| Compound | Space group | System | Theory | Remark | Result | observed |
|---|---|---|---|---|---|---|
| CsAgH₂ | Immm | - | r²SCAN | - | density ρ 4.42 g/cm^3; energy above the lowest-energy combination of other phases 7 meV per atom; crystal binding energy relative to isolated atoms 2.18 eV per atom | - |
| CaMgVN3 | Cc | - | the RPA on formation and cohesion (on PBEsol's orbitals) | - | ΔE_f^RPA -1.04 eV per atom; RPA atomization energy per atom 4.77 eV per atom | - |
| Mg2NiH4 | C2/m | - | r²SCAN | - | density ρ 2.87 g/cm^3; energy above the lowest-energy combination of other phases 21 meV per atom; crystal binding energy relative to isolated atoms 2.76 eV per atom | Mg2NiH4 (C2/c): density 2.685 g/cm³ |
| LiGeBO₃ | P2₁ | - | HSE | - | ΔH_f -1.98 eV per atom | - |
| TiMo | Cmmm | - | r²SCAN | - | volume per atom 15.9 Å³ per atom | - |
| NaCu₂VSe₄ | P2 | no spin | r2SCAN+rVV10 | - | density ρ 4.48 g/cm^3; crystal binding energy relative to isolated atoms 3.83 eV per atom | - |
| Li₂MnF₄ | P2₁/c | - | r2SCAN+U | - | calculated min. direct gap 4.64 eV | - |
| Pr5CuBi3 | P63/mcm | - | r²SCAN | 4f moments left out; the magnetic order is undecided | max. atomic moment 0.10 Bohr magnetons; saturation magnetic polarisation J_s 0.05 T; spin polarization ratio at the Fermi energy (absolute value) 2 %; energy by which FM order is favored over the best competing order 2 meV per magnetic atom | - |
| K₂Na₃Cd₅O₅F₅ | Pmm2 | - | r²SCAN | - | ΔH_f -2.02 eV per atom | - |
| Mn2SiON2 | Cmc21 | - | r2SCAN+rVV10 | - | calculated bandgap energy 1.42 eV | - |
| RbTl2WO3F3 | R3 | - | r2SCAN+rVV10 | - | ΔH_f -2.32 eV per atom | - |
| beta-tin Ge | I41/amd | - | GGA-PBEsol | - | ΔH_f 0.17 eV per atom | - |
| Ba5Cr5O14 | P-3m1 | - | r2SCAN+U | the magnetic order is undecided | max. atomic moment 2.33 Bohr magnetons; saturation magnetic polarisation J_s 0.00 T; energy by which FM order is favored over the best competing order -77 meV per magnetic atom | ordered moment 2.1 μB (5-layer polytype, for Cr, 5 K, neutron powder diffraction) |
| BaTcBr₆ | R3̄m | - | r2SCAN with spin-orbit coupling in second variation | - | magnetic anisotropy energy density K calculated with the r²SCAN functional 0.24 MJ/m³; magnetocrystalline anisotropy energy per magnetic atom (r2SCAN) 0.365 meV; orbital magnetic moment of the most magnetic atom (r2SCAN) 0.016 Bohr magnetons | - |
| LiCaCo(OH)₆ | R3 | - | r2SCAN+rVV10 | - | density ρ 2.88 g/cm^3; energy above the lowest-energy combination of other phases 27 meV per atom; crystal binding energy relative to isolated atoms 4.23 eV per atom | - |
| Zn₂GaSbN₄ | Pc | - | HSE | - | calculated bandgap energy 2.05 eV | - |